- SnPb5SeTeS4 (Pm): HSE06 calculated band gap 0.81 eV
- Ru4Rh (P-3m1), (10-11) surface, 9.3 Å film: HISS calculated band gap 0.00 eV
- Mg2Hg4MnZnTe8 (I-42m): HSE06 calculated band gap 1.08 eV
- AcCuF6 (R-3m): HSE12 calculated band gap 4.22 eV
- Ti2Nb3Ru5 (C2/m), (100) surface, 19.4 Å film: HSE06 calculated band gap 0.00 eV
- Pt8Al (I4/mmm): r2SCAN calculated band gap 0.00 eV
- Zr4GaSi (I422): OFR2 calculated band gap 0.00 eV
- AuAsTe(001) slab (C2/m), d_slab = 6.6 Å: HSE12 calculated band gap 0.92 eV
- Cs6K4CuAgSb4 (P2/m): PBE0 calculated band gap 2.18 eV
- CsCdTlCl6 (P312): r2SCAN calculated band gap 2.89 eV
- Ca2CdSb2 (Pnma), (010) surface, 4.6 Å film: HSE06 calculated band gap 1.21 eV
- CsAuS (Cmcm): LDA calculated band gap 1.54 eV
- ZrFeNi2Pd2 (Imm2): PBEsol calculated band gap 0.00 eV
- ordered Hf0.5Zr0.5Ge(010) slab (Pmc21), d_slab = 10.7 Å: HSE06 calculated band gap 0.00 eV
- YRhNiB2C(100) slab (I-4m2), d_slab = 5.4 Å: HSE06 calculated band gap 0.00 eV
- Co2PtTe6(10-10) slab (P-31m), d_slab = 11.6 Å: BEEF-vdW calculated band gap 0.00 eV
- Zn2SeTe (Cm), (010) surface, 6.2 Å film: HSE06 calculated band gap 2.68 eV; vs experimental value: bulk ZnSe0.5Te0.5 (alloy, F-43m): band gap 2.12 eV
- Ba2ScBiO6 (R-3): CAM-B3LYP calculated band gap 6.51 eV
- PdAuSb4 (P4/mmm): r2SCAN calculated band gap 0.00 eV
- Ni5Au4 (I4/mmm): r2SCAN calculated band gap 0.00 eV
- Si2Se (Cmcm), atomically thin sheet, 2-layer-thick film: HSE06 calculated band gap 0.65 eV
- Ni3In2(10-11) slab (P63/mmc), d_slab = 8.5 Å: HSE06 calculated band gap 0.00 eV
- IrNi5(010) slab (Amm2), d_slab = 7.6 Å: LDA calculated band gap 0.00 eV
- Ca2Cu2Ga (C2/c): optB88-vdW calculated band gap 0.00 eV
- Pb2SnSeTe2 (P3m1), (11-20) surface, 4.4 Å film: SCAN calculated band gap 1.33 eV
- WSSe (Pm): HISS calculated band gap 1.55 eV; vs experimental value: WSSe (P3m1): optical gap 1.9 eV (film, 1 layer, 0 K, photoluminescence)
- Cr8Rh(101) slab (I4/mmm), d_slab = 8.1 Å: PBEsol calculated band gap 0.00 eV
- IrCuZnGa(100) slab (I-4m2), d_slab = 3.8 Å: r2SCAN calculated band gap 0.00 eV
- LaPtGe3 (P2/m), (110) surface, 12.0 Å film: HSE06 calculated band gap 0.00 eV
- Cu2In2Sb(100) slab (C2/m), d_slab = 17.2 Å: TASK calculated band gap 0.00 eV
- Li2ZnGeO4 (Pmn21), (010) surface, 11.0 Å film: HSE06 calculated band gap 5.08 eV
- TiTaW2 (F-43m), (110) surface, 4.5 Å film: HSE12s+SOC calculated band gap 0.00 eV